Calculated properties

* MnAl2TiO6 [R3]: SevenNet-l3i5 (machine-learned potential) (remark: not the ground state) V/N 10 A^3/atom
* GdCo2Ge2 [I4/mmm]: PET-OMat-S (machine-learned potential) (remark: not the ground state) V/N 16 A^3/atom
* CaRhSe3 [Cmcm], (001) plane strained biaxially by +1%: r²SCAN V/N 21 A^3/atom
* GaAl3N2P2 [P3m1], -0.75% biaxial strain in the (11-20) plane: GGA-PBEsol V/N 15 A^3/atom
* C9H5N [P-1], at 1 GPa: PET-MAD-S 1.6+D3(BJ) (machine-learned potential) V/N 10 A^3/atom [measured: C9H5N (P-1) at ambient pressure: volume = 11.57 Å³/atom (173 K, diffraction)]
* ScMnFe2C [P4/mmm]: PET-OMat-S (machine-learned potential) V/N 11 A^3/atom
* Pt2In [P6_3/mmc], at 5 GPa: r2SCAN+SOC V/N 16 A^3/atom
* Zn2GeTe4 [I-42m]: GGA-PBEsol V/N 30 A^3/atom